{"formula": "hexagonal Mn₃Sn", "xc": "r2SCAN meta-GGA", "volume per atom [Å3/atom]": 16.5, "measured": "volume = 15.77 Å³/atom (diffraction)"}
{"formula": "GaBP₂", "sg": "P4̄m2", "case": "-1% uniaxial deformation along [001]", "xc": "WC", "volume per atom [Å3/atom]": 15.7}
{"formula": "Cd₂OTe", "sg": "P3m1", "case": "pressurized to 1 GPa", "xc": "r2SCAN meta-GGA", "volume per atom [Å3/atom]": 24.0}
{"formula": "RbCs₂NbO₄", "sg": "I4̄2m", "xc": "r2SCAN meta-GGA", "volume per atom [Å3/atom]": 26.5}
{"formula": "rhombohedral Bi₂Te₃", "case": "-3% uniaxial deformation along [112̄0]", "xc": "GFN1-xTB (tight binding)", "volume per atom [Å3/atom]": 30.0, "measured": "unstrained Bi2Te3 (R-3m): volume = 33.95 Å³/atom (diffraction)"}
{"formula": "Ti4MoWAl6", "sg": "C2/m", "xc": "r2SCAN+SOC", "volume per atom [Å3/atom]": 15.6}
{"formula": "LaAlGe", "sg": "P6̄m2", "xc": "HISS", "volume per atom [Å3/atom]": 23.3, "measured": "LaAlGe (I41md): volume = 23.23 Å³/atom (diffraction)"}
{"formula": "GaAlB₂As₄", "sg": "Amm2", "xc": "DFT (PBEsol)", "volume per atom [Å3/atom]": 17.9}
{"formula": "Zr₃Se₂S", "sg": "R32", "xc": "OFR2", "volume per atom [Å3/atom]": 19.0}
{"formula": "NiCoS₂", "sg": "P4̄m2", "case": "+0.5% uniaxial deformation along [100]", "xc": "rVV10", "volume per atom [Å3/atom]": 16.7}
{"formula": "Na₂CaHfTe₄", "sg": "P2/m", "case": "under biaxial strain of -1.6% in the (001) plane", "xc": "optB88-vdW", "volume per atom [Å3/atom]": 30.0}
{"formula": "In4GaSb5", "sg": "Imm2", "case": "-1.2% biaxial strain in the (001) plane", "xc": "PET-OMAD-S (machine-learned potential)", "volume per atom [Å3/atom]": 32.9}
{"formula": "HfSiC2", "sg": "P3m1", "case": "-1% uniaxial strain along [0001]", "xc": "OFR2", "volume per atom [Å3/atom]": 13.0}
{"formula": "Ge₂SiC", "sg": "P4̄m2", "xc": "GFN1-xTB (tight binding)", "volume per atom [Å3/atom]": 18.0}
{"formula": "Ga₃AlN₄", "sg": "P4̄3m", "case": "under biaxial strain of +0.8% in the (001) plane", "xc": "DFT (PBEsol)", "volume per atom [Å3/atom]": 11.2}
{"formula": "ScNaTe₂", "sg": "R3m", "xc": "DFT (PBEsol)", "volume per atom [Å3/atom]": 31.2}
{"formula": "Ti₃VC₃N", "sg": "Amm2", "xc": "GFN1-xTB (tight binding)", "volume per atom [Å3/atom]": 9.1}
{"formula": "Au₃O", "sg": "P3̄1m", "xc": "r2SCAN meta-GGA", "volume per atom [Å3/atom]": 15.7}
{"formula": "LaMgNi₂Ga₂", "sg": "P3̄m1", "case": "pressurized to 6 GPa", "xc": "r2SCAN meta-GGA", "volume per atom [Å3/atom]": 17.0}
{"formula": "V₃Zn₆Al₂Ga", "sg": "C2/m", "case": "pressurized to 2 GPa", "xc": "DFT (PBEsol)", "volume per atom [Å3/atom]": 13.3}
{"formula": "Sc₃Ag₂Zn", "sg": "P4/mmm", "xc": "MACE-MPA-0 (machine-learned potential)", "volume per atom [Å3/atom]": 19.9}
{"formula": "Mo2RhAl", "sg": "P4/mmm", "xc": "vdW-DF2", "volume per atom [Å3/atom]": 16.0}
{"formula": "Pb₃SrO₄", "sg": "Pm3̄m", "xc": "r2SCAN+rVV10", "volume per atom [Å3/atom]": 17.2}
{"formula": "LaNi2P2", "sg": "I4/mmm", "case": "at 7.5 GPa", "xc": "MS0", "remark": "doubtful: the cell isn't fully relaxed", "volume per atom [Å3/atom]": 14.4, "measured": "LaNi2P2 (I4/mmm) at ambient pressure: volume = 15.47 Å³/atom (diffraction)"}